1. HgZn4S5 [R3m]: Stillinger-Weber (force field) mean atomic volume 20.8 Å^3/atom
2. SnO2 (tin oxide) [P63mc, no. 186]: LDA mean atomic volume 12.5 Å^3/atom; vs experiment: SnO2 (P42/mnm): volume = 11.92 Å³/atom (diffraction)
3. MgZnO2 [Cmmm]: rigid-ion Morse (force field) mean atomic volume 12.4 Å^3/atom
4. CdO (cadmium oxide) [P42/mnm, no. 136]: SevenNet-l3i5 (machine-learned potential) mean atomic volume 17.9 Å^3/atom; vs experiment: CdO (Fm-3m): volume = 12.94 Å³/atom (diffraction)